Computed values

RS-DDH run on S₆Se₄Sn₅ (P3̄m1) finished: calculated largest E_g near the Fermi energy = 1.433 eV, calculated HOMO-LUMO gap = 1.433 eV; vs expt.: SnS1.2Se0.8 (alloy, P-3m1): band gap = 1.71 eV (300 K, piezoreflectance)
HSE06 hybrid DFT run on BaBr₂H₂O₇ (C2/c), neutral bromine vacancy, cell size N_atoms = 24 finished: calculated largest E_g near the Fermi energy = 3.401 eV, calculated HOMO-LUMO gap = 3.401 eV, total magnetization of the cell = 1 μB, maximum spin magnetic moment on a single atom = 0.338 μB
r2SCAN meta-GGA run on CaCs₂I₄ (I4/mmm), selenium atom occupying an iodine lattice site (2-fold site), on 1 of 20 sublattice sites (remark: doubtful: the cell's symmetry or starting geometry may have kept it from a lower structure) finished: calculated largest E_g near the Fermi energy = 3.242 eV, calculated HOMO-LUMO gap = 0.000 eV
HSE06 hybrid DFT run on O₄STe (Cc), fluorine atom occupying an oxygen lattice site (site 2 of 4), on 1 of 16 sublattice sites finished: calculated largest E_g near the Fermi energy = 2.318 eV, calculated HOMO-LUMO gap = 2.318 eV, total magnetization of the cell = 1 μB, maximum spin magnetic moment on a single atom = 0.190 μB
r2SCAN meta-GGA run on La3CrAlS7 (P63) finished: calculated largest E_g near the Fermi energy = 0.732 eV
optB86b-vdW run on Cd₃Te₄Zn (Pm), neutral tellurium vacancy (site 3 of 4), cell size N_atoms = 32 finished: calculated largest E_g near the Fermi energy = 1.101 eV, calculated HOMO-LUMO gap = 1.101 eV
GW (G₀W₀@r²SCAN) run on GaAl3P4 (Amm2) finished: calculated largest E_g near the Fermi energy = 2.353 eV, calculated HOMO-LUMO gap = 2.353 eV
HSE06 hybrid DFT run on In2Al4As5Sb (P3m1) finished: calculated largest E_g near the Fermi energy = 1.151 eV, calculated HOMO-LUMO gap = 1.151 eV
HSE06 hybrid DFT run on GeKRbZn (Amm2), barium atom occupying a potassium lattice site, on 1 of 8 sublattice sites finished: calculated largest E_g near the Fermi energy = 0.386 eV, total magnetization of the cell = 1 μB, maximum spin magnetic moment on a single atom = 0.045 μB
TASK run on Cd₂HgMgTe₄ (I4̄2m), neutral cadmium self-interstitial, cell size N_atoms = 40 finished: calculated largest E_g near the Fermi energy = 1.382 eV, calculated HOMO-LUMO gap = 0.548 eV
HSE06 hybrid DFT run on Ag₂O₂Pd (C2/m), neutral silver vacancy, cell size N_atoms = 35 (remark: doubtful: the k-mesh, or the interpolation on it, may be too coarse) finished: calculated largest E_g near the Fermi energy = 1.466 eV
HISS run on KCr5S8 (C2/m), neutral S vacancy (site 2 of 4), 28-atom cell (remark: not the ground state; doubtful) finished: calculated largest E_g near the Fermi energy = 0.579 eV
HSE06 hybrid DFT run on Al₄AsP₃ (Amm2), neutral arsenic vacancy, cell size N_atoms = 32 finished: calculated largest E_g near the Fermi energy = 1.154 eV, total magnetization of the cell = 1 μB, maximum spin magnetic moment on a single atom = 0.078 μB
optB88-vdW run on Au₂CaO₄ (I4₁/a), sulfur atom occupying an oxygen lattice site, on 1 of 16 sublattice sites finished: calculated largest E_g near the Fermi energy = 1.388 eV, calculated HOMO-LUMO gap = 1.388 eV
HSE06 hybrid DFT run on BrCa₄IN₂ (R3̄m) finished: calculated largest E_g near the Fermi energy = 3.423 eV, calculated HOMO-LUMO gap = 3.423 eV
DFT (PBEsol) run on As₅AuSr₈ (I4̄), lanthanum atom occupying a strontium lattice site (site 2 of 2), on 1 of 16 sublattice sites finished: calculated largest E_g near the Fermi energy = 0.776 eV, calculated HOMO-LUMO gap = 0.000 eV
TASK run on Cd₂S₃SeZn₂ (Amm2), neutral selenium vacancy, cell size N_atoms = 32 finished: calculated largest E_g near the Fermi energy = 2.567 eV, calculated HOMO-LUMO gap = 2.567 eV
HSE06 hybrid DFT run on MgZn2Te3 (P21) finished: calculated largest E_g near the Fermi energy = 2.447 eV, calculated HOMO-LUMO gap = 2.447 eV
BEEF-vdW run on Fe₃O₁₄SbSi₂Sr₃ (P321), nickel atom occupying an iron lattice site, on 1 of 6 sublattice sites (remark: not the ground state) finished: calculated largest E_g near the Fermi energy = 0.353 eV, calculated HOMO-LUMO gap = 0.353 eV
optB88-vdW run on Al₂CaO₄ (P2₁/m), phosphorus atom occupying an oxygen lattice site (site 2 of 4), 12.5% P-doped finished: calculated largest E_g near the Fermi energy = 2.151 eV, calculated HOMO-LUMO gap = 0.000 eV
PBEsol+D3(BJ) run on Al8P5As3 (Cm) finished: calculated largest E_g near the Fermi energy = 1.645 eV, calculated HOMO-LUMO gap = 1.645 eV
mBEEF run on Pb₄S₂Sn₃Te₅ (P1) finished: calculated largest E_g near the Fermi energy = 0.350 eV, calculated HOMO-LUMO gap = 0.350 eV
HSE06 hybrid DFT run on MgHgI2 (P63/mmc), Cl substituting for I, 25% Cl finished: calculated largest E_g near the Fermi energy = 3.363 eV, calculated HOMO-LUMO gap = 3.363 eV
HSE06 hybrid DFT run on CuInTe₂ (I4̄2d) finished: calculated largest E_g near the Fermi energy = 0.987 eV, calculated HOMO-LUMO gap = 0.987 eV; vs expt.: band gap = 0.93 eV (polycrystal, 295 K, diffuse reflectance)
HSE06 hybrid DFT run on Ni2Mo3O8 (P63mc), Al substituting for Ni (4-fold site), 1 in 4 finished: calculated largest E_g near the Fermi energy = 1.737 eV, calculated HOMO-LUMO gap = 0.623 eV, maximum spin magnetic moment on a single atom = 1.759 μB; vs expt.: undoped Ni2Mo3O8 (polar hexagonal A2Mo3O8 (kamiokite type), P63mc): band gap = 1.7 eV (single crystal, optical transmittance)
CAM-B3LYP run on MnVP2O8F2 (P-1), neutral O vacancy (site 1 of 4), 28-atom cell finished: calculated largest E_g near the Fermi energy = 6.547 eV, calculated HOMO-LUMO gap = 6.547 eV, total magnetization of the cell = 10 μB, maximum spin magnetic moment on a single atom = 3.435 μB
r²SCAN0 run on As₂GaIn₅P₄ (P3m1), neutral arsenic-on-indium antisite (site 5 of 5), cell size N_atoms = 36 finished: calculated largest E_g near the Fermi energy = 1.138 eV, calculated HOMO-LUMO gap = 1.138 eV, total magnetization of the cell = 0.000 μB, maximum spin magnetic moment on a single atom = 0.000 μB
HSE06 hybrid DFT run on GeOSr₃ (Pnma) finished: calculated largest E_g near the Fermi energy = 0.836 eV, calculated HOMO-LUMO gap = 0.836 eV
HISS run on In₃SbTe₆ (P2₁/m) finished: calculated largest E_g near the Fermi energy = 0.564 eV, calculated HOMO-LUMO gap = 0.564 eV
HSE06 hybrid DFT run on AsNbO4 (P21), Ge substituting for As, 1 in 4 finished: calculated largest E_g near the Fermi energy = 2.269 eV, calculated HOMO-LUMO gap = 2.269 eV, total magnetization of the cell = 1 μB, maximum spin magnetic moment on a single atom = 0.151 μB
HSE06 hybrid DFT run on Ag₂BeSe₄Si (I4̄), manganese atom occupying a silver lattice site (site 1 of 2), 10% Mn-doped (remark: doubtful: the moment doesn't fit the electron count, so bands are partly filled on this k-mesh) finished: calculated largest E_g near the Fermi energy = 2.366 eV, calculated HOMO-LUMO gap = 0.000 eV, total magnetization of the cell = 4.25 μB, maximum spin magnetic moment on a single atom = 4.232 μB
PBEsol0 run on AsO₇Sr₃V₂ (Cm), close dopant pair (remark: doubtful) finished: calculated largest E_g near the Fermi energy = 2.011 eV